Computed values

Task: estimate the r²SCAN result for P(S) in Ag2HgGeSTe3 (Cm, No. 8) (1 out of 4).
Answer: a-axis lattice constant 8.710 angstrom, b lattice parameter 8.789 angstrom, unit-cell parameter c 7.521 angstrom, average distance from the impurity site to the 3 nearest atoms 2.376 angstrom and volume change per atom -0.646 %

Q: What does r²SCAN+D3(BJ) give for N(S) (site 1 of 6) in HfZrTiS6 (P3m1, No. 156) (1 out of 24)?
A: The a-axis lattice constant is 3.563 angstrom, the unit-cell parameter c is 17.18 angstrom, the average distance from the impurity site to the 3 nearest atoms is 2.060 angstrom and the volume change per atom is -2.142 %.

Task: estimate the r²SCAN result for In substituting for Ge in TaNbGe (Pnma) (1 in 8).
Answer: a-axis lattice constant 6.859 angstrom, b lattice parameter 3.544 angstrom, unit-cell parameter c 8.553 angstrom, average distance from the impurity site to the 9 nearest atoms 2.808 angstrom and volume change per atom 1.786 %

Task: estimate the r²SCAN result for Sr4AuN2I (R-3m).
Answer: a-axis lattice constant 3.958 angstrom and unit-cell parameter c 45.40 angstrom

Q: What does r²SCAN give for In2Ga2AlN5 (I-4m2, No. 119)?
A: The a-axis lattice constant is 3.287 angstrom and the unit-cell parameter c is 23.53 angstrom.

Task: estimate the HSE06 result for Ga5AlN3Sb3 (Cm, No. 8).
Answer: a-axis lattice constant 6.528 angstrom, b lattice parameter 11.12 angstrom and unit-cell parameter c 6.052 angstrom

Task: estimate the r²SCAN result for Nb(Zr) in Hf2Zr2Al3 (P6/mmm, No. 191) (1 out of 12).
Answer: a-axis lattice constant 5.367 angstrom, unit-cell parameter c 5.410 angstrom, average distance from the impurity site to the 15 nearest atoms 3.185 angstrom and volume change per atom -0.611 %

Task: estimate the r²SCAN result for Sc6CN2 (C2/m, No. 12).
Answer: a-axis lattice constant 14.28 angstrom, b lattice parameter 3.257 angstrom, unit-cell parameter c 6.569 angstrom, ρ 3.470 g/cm^3, average nearest-neighbor distance 2.233 angstrom and lattice angle β of the conventional cell 104.1 degrees

Task: estimate the r²SCAN result for As substituting for Ge (site 2 of 3) in Ti3Ta3Ge4 (C2) (1 in 12).
Answer: a-axis lattice constant 9.545 angstrom, b lattice parameter 9.649 angstrom, unit-cell parameter c 3.501 angstrom, average distance from the impurity site to the 9 nearest atoms 2.644 angstrom and volume change per atom 0.018 %

Q: What does r²SCAN give for MgPb2SnS4 (P-1, No. 2)?
A: The a-axis lattice constant is 4.049 angstrom, the b lattice parameter is 7.086 angstrom and the unit-cell parameter c is 7.099 angstrom.

Task: estimate the r²SCAN result for Nb(Ta) in TaWSi (Pnma, No. 62) (1 out of 8).
Answer: a-axis lattice constant 6.759 angstrom, b lattice parameter 3.399 angstrom, unit-cell parameter c 8.048 angstrom, average distance from the impurity site to the 15 nearest atoms 3.001 angstrom and volume change per atom 0.119 %

Q: What does r²SCAN give for La3Pt2Zn4 (C2/m, No. 12)?
A: The a-axis lattice constant is 11.21 angstrom, the b lattice parameter is 4.420 angstrom and the unit-cell parameter c is 8.653 angstrom.

Q: What does r²SCAN give for Pb(Bi) in Cu2BiO4 (C2/c, No. 15) (1 out of 4) (remark: doubtful: two programs disagree under PBEsol)?
A: The a-axis lattice constant is 8.241 angstrom, the unit-cell parameter c is 5.843 angstrom, the average distance from the impurity site to the 8 nearest atoms is 2.610 angstrom and the volume change per atom is 1.171 %.

Task: estimate the r²SCAN result for P(Se) (site 2 of 6) in a sheet of ScBi2SbSe6 (1 out of 24).
Answer: a-axis lattice constant 4.016 angstrom, b lattice parameter 7.083 angstrom, vertical height h between the lowest and highest atoms 6.819 angstrom, average distance from the impurity site to the 6 nearest atoms 2.881 angstrom and ΔA_atom/A_atom -0.774 %

Q: What does PBEsol give for CeRuSiH (P4/nmm, No. 129)?
A: The a-axis lattice constant is 4.128 angstrom, the unit-cell parameter c is 7.031 angstrom, the ρ is 7.491 g/cm^3, the average nearest-neighbor distance is 2.383 angstrom and the minimum interatomic distance is 2.382 angstrom.
In the lab, CeRuSiH (P4/nmm) shows a = 4.18, c = 7.512 Å.

Task: estimate the r²SCAN result for Sr(Ba) (site 2 of 2) in Ba3Sc2BiO9 (P-3m1, No. 164) (1 out of 6).
Answer: a-axis lattice constant 5.903 angstrom, unit-cell parameter c 7.249 angstrom, average distance from the impurity site to the 12 nearest atoms 2.934 angstrom and volume change per atom -0.910 %

Task: estimate the r²SCAN result for Tl(Al) (next to 10 Al and 2 Si) in Al8Si (I4/mmm, No. 139) (1 out of 64).
Answer: a-axis lattice constant 8.471 angstrom, unit-cell parameter c 3.976 angstrom, average distance from the impurity site to the 12 nearest atoms 2.942 angstrom and volume change per atom 1.286 %

Task: estimate the PBEsol result for NiBi4 (P4/nbm, No. 125).
Answer: a-axis lattice constant 6.481 angstrom, unit-cell parameter c 6.273 angstrom, ρ 11.28 g/cm^3, average nearest-neighbor distance 2.831 angstrom and minimum interatomic distance 2.831 angstrom

Task: estimate the r²SCAN result for Li substituting for Mg in MgRu2Ge2 (I4/mmm) (1 in 5).
Answer: a-axis lattice constant 4.183 angstrom, unit-cell parameter c 9.679 angstrom, average distance from the impurity site to the 18 nearest atoms 3.251 angstrom and volume change per atom -0.056 %

Task: estimate the HSE06 result for Ag2CdSiSSe3 (Cm, No. 8).
Answer: a-axis lattice constant 8.106 angstrom, b lattice parameter 8.211 angstrom, unit-cell parameter c 7.223 angstrom, ρ 5.189 g/cm^3, average nearest-neighbor distance 2.356 angstrom and lattice angle β of the conventional cell 123.7 degrees

Task: estimate the r²SCAN+rVV10 result for Pb substituting for Ta (site 2 of 2) in 6R-TaS2 (R3m) (1 in 8).
Answer: a-axis lattice constant 3.422 angstrom, average distance from the impurity site to the 6 nearest atoms 2.725 angstrom and volume change per atom 4.879 %

Task: estimate the r²SCAN result for H(O) (next to 5 Mg and 1 Zn) in MgZnO2 (C2/m, No. 12) (1 out of 18).
Answer: a-axis lattice constant 9.977 angstrom, b lattice parameter 3.008 angstrom, unit-cell parameter c 8.601 angstrom, average distance from the impurity site to the 6 nearest atoms 2.224 angstrom and volume change per atom 2.163 %

Q: What does r²SCAN give for Hg(Au) in AuAg3 (Pnma, No. 62) (1 out of 8)?
A: The a-axis lattice constant is 5.007 angstrom, the b lattice parameter is 9.551 angstrom, the unit-cell parameter c is 5.841 angstrom, the average distance from the impurity site to the 12 nearest atoms is 2.934 angstrom and the volume change per atom is 0.665 %.

Task: estimate the r²SCAN result for Hf2N (P-3m1, No. 164).
Answer: a-axis lattice constant 3.225 angstrom, unit-cell parameter c 5.162 angstrom, ρ 13.25 g/cm^3, average nearest-neighbor distance 2.259 angstrom and minimum interatomic distance 2.259 angstrom

Q: What does PBEsol give for a (001) film of TiO2 (about 7 Å thick)?
A: The a-axis lattice constant is 6.497 angstrom, the b lattice parameter is 6.497 angstrom, the average nearest-neighbor distance is 1.866 angstrom and the vertical height h between the lowest and highest atoms is 5.904 angstrom.

Task: estimate the r²SCAN result for PdNi2Sn4 (R-3m, No. 166).
Answer: a-axis lattice constant 4.153 angstrom and unit-cell parameter c 26.81 angstrom

Q: What does r²SCAN give for I(Te) (site 2 of 4) in CdHg2Te3 (Pmm2, No. 25) (1 out of 12)?
A: The a-axis lattice constant is 4.677 angstrom, the b lattice parameter is 14.09 angstrom, the unit-cell parameter c is 6.616 angstrom, the average distance from the impurity site to the 4 nearest atoms is 3.215 angstrom and the volume change per atom is 2.543 %.

Q: What does HSE06 give for P(O) (site 6 of 8) in Ga3AlSiO8 (Cm, No. 8) (1 out of 16)?
A: The a-axis lattice constant is 12.45 angstrom, the b lattice parameter is 3.101 angstrom, the unit-cell parameter c is 9.512 angstrom, the average distance from the impurity site to the 4 nearest atoms is 2.477 angstrom and the volume change per atom is 11.01 %.

Task: estimate the r²SCAN result for Mg3Hf3Zr (P63/m).
Answer: a-axis lattice constant 8.488 angstrom, unit-cell parameter c 4.967 angstrom, ρ 7.496 g/cm^3, average nearest-neighbor distance 3.089 angstrom and minimum interatomic distance 3.082 angstrom

Task: estimate the PBEsol result for Fe5Ga3 (Cmmm, No. 65).
Answer: a-axis lattice constant 7.096 angstrom, b lattice parameter 7.384 angstrom, unit-cell parameter c 3.617 angstrom, ρ 8.558 g/cm^3, average nearest-neighbor distance 2.504 angstrom and mean interatomic distance between gallium and its 12 nearest neighbouring atoms 2.568 angstrom

Task: estimate the HSE06 result for P substituting for O (site 2 of 2) in SrZrO3 (Pnma) (8.33% P).
Answer: a-axis lattice constant 6.110 angstrom, b lattice parameter 8.221 angstrom, unit-cell parameter c 5.980 angstrom, average distance from the impurity site to the 2 nearest atoms 2.565 angstrom and volume change per atom 8.177 %

Task: estimate the r²SCAN result for Ga(Pt) (next to 3 Pt and 3 Te) in Pt2Te3 (C2/m, No. 12) (1 out of 12).
Answer: a-axis lattice constant 6.982 angstrom, b lattice parameter 4.030 angstrom, unit-cell parameter c 17.95 angstrom, average distance from the impurity site to the 6 nearest atoms 2.727 angstrom and volume change per atom 0.726 %